Simulation summary

We ran HSEsol on cuprite (Cu2O) (+2.4% (001) biaxial strain) and found that its calculated E_gap is 1.90 eV. Experiment gives unstrained Cu2O (cuprite, Pn-3m) a band gap of 2.17 eV. We ran r²SCAN+D3(BJ)-ATM on delta3-MoN (-2% axial strain in the [0001] direction) and found that its calculated E_gap is 0.00 eV. In experiments on unstrained MoN (hexagonal, ordered, P63mc), the band gap is 0 eV (a metal, no gap). We ran r²SCAN+rVV10 on Cd2SSe (space group No. 129) and found that its calculated E_gap is 0.17 eV. We ran DFT-PBEsol on In2Ga2PAs2Sb (space group No. 25) (-0.8% axial strain in the [001] direction) and found that its calculated E_gap is 0.00 eV. When Y2ScAlN4 (space group No. 8) is calculated with HSEsol, the calculated E_gap is 1.54 eV. We ran WC on RuO2 (space group Pa-3) (at 3 GPa) and found that its calculated E_gap is 0.00 eV. Experiment gives RuO2 (rutile, P42/mnm) at ambient pressure a band gap of 0 eV (metallic, no gap). We ran PBE0 on LaTaO4 (space group No. 13) (-0.5% axial strain in the [001] direction) and found that its calculated E_gap is 6.28 eV. We ran DFT-HSE06 on Ga3AlO6 (space group No. 146) and found that its calculated E_gap is 4.77 eV. As measured, Al0.5Ga1.5O3 (alloy, monoclinic beta, C2/m) has a band gap of 5.15 eV (film, XPS energy loss onset). We ran r²SCAN+rVV10 on high quartz (SiO2) and found that its calculated E_gap is 6.09 eV. Experimentally, SiO2 (quartz, P3121) has a band gap of 9.0 eV (approximate). We ran DFT-PBE on HfVC (space group No. 156) (lattice fixed to that of TaVC) and found that its calculated E_gap is 0.00 eV. We ran DFT-HSE06 on SnSiO4 (space group No. 4) and found that its calculated E_gap is 4.96 eV. We ran HSE06@PBE on Zn3SeTe2 (space group No. 156) (-2% (0001) biaxial strain) and found that its calculated E_gap is 1.43 eV. When β-Lu2Si2O7 is calculated with HSE06@PBE, the calculated E_gap is 6.62 eV. Experiment gives it an optical gap of 7.15 eV (10 K, exciton peak in synchrotron VUV luminescence excitation). We ran DFT (LDA) on Mg2CuZnO4 (space group No. 123) (lattice fixed to that of Mg2CdZnO4) and found that its calculated E_gap is 0.00 eV. We ran HSE06@PBE on PbZnSeTe (space group No. 160) and found that its calculated E_gap is 1.02 eV. We ran PBE+rVV10L on Sn3N4 (space group I-43d) and found that its calculated E_gap is 0.28 eV. In experiments on Sn3N4 (γ, spinel, Fd-3m), the band gap is 1.55 eV.